Nb3Ta3PN5 in C2, monoclinic was studied in PET-OMat-S (machine-learned potential), where its mean atomic volume equals 11.9 Å³ per atom.
Within DFT (PBEsol), 3R-copper indium oxide is found to have a mean atomic volume of 13.6 Å³ per atom. As measured, it has a volume of 13.60 Å³/atom (diffraction).
Within DFT (PBE), SnHfZr2Pb4O12 in I4mm, tetragonal is found to have a mean atomic volume of 14.7 Å³ per atom.
Within PET-OMat-S (machine-learned potential), Sn3Cu2Ag2Ni8Sb in I4/mmm, tetragonal is found to have a mean atomic volume of 14.0 Å³ per atom.
Within DFT (PBE), rock-salt indium nitride in Fm-3m, cubic is found to have a mean atomic volume of 13.3 Å³ per atom. Experiment gives InN (P63mc) a volume of 15.39 Å³/atom (diffraction).
rock-salt lithium chloride in Fm-3m, cubic was studied in PBE+D3(BJ), where its mean atomic volume equals 16.2 Å³ per atom. As measured, it has a volume of 17.00 Å³/atom (diffraction).
WCoP in Pnma, orthorhombic was studied in DFT (PBEsol), where its mean atomic volume equals 11.8 Å³ per atom.
cubic magnesium germanide was studied in PET-OMat-S (machine-learned potential), where its mean atomic volume equals 22.0 Å³ per atom.